Calculated properties

According to r²SCAN, RbLiCoO<sub>2</sub> [Cccm, #66] has a largest single-site spin moment (m<sub>max</sub>) of 2.490 μB.
According to GGA-PBEsol, CsAuO [Cmcm, #63] has a density ρ of 6.453 g/cm³, an average distance from each atom to its closest neighbor of 2.331 Å, a lattice parameter a of 5.797 Å, a unit-cell edge length c of 5.809 Å and an average Au-site bond length (2 nearest neighbors) of 2.015 Å. As measured, CsAuO (tetragonal, KAgO type, I-4) has a density of 7.26 g/cm³ (directly measured density).
At the PW91 level, kagome iron monostannide [P6/mmm, #191] (remark: not the ground state) shows a near-Fermi-level density of states (DOS, window half-width ≈ 0.2 eV) of 0.813 states/eV per atom, a degree of spin polarisation around E<sub>F</sub> of -16.77 % and a largest single-site spin moment (m<sub>max</sub>) of 1.967 μB. Experiment gives FeSn (P6/mmm) an ordered moment of 1.85 μB (hexagonal kagome (CoSn type), for Fe, 100 K).
According to MACE-MPA-0 (machine-learned potential), BiVO4 [Cmmm] (remark: doubtful: it relaxed to a cell whose proportions differ from the given one's by over 8%) has a cell volume per atom of 12.9 Å³/atom. As measured, BiVO4 (Pbcn) has a volume of 13.46 Å³/atom (diffraction).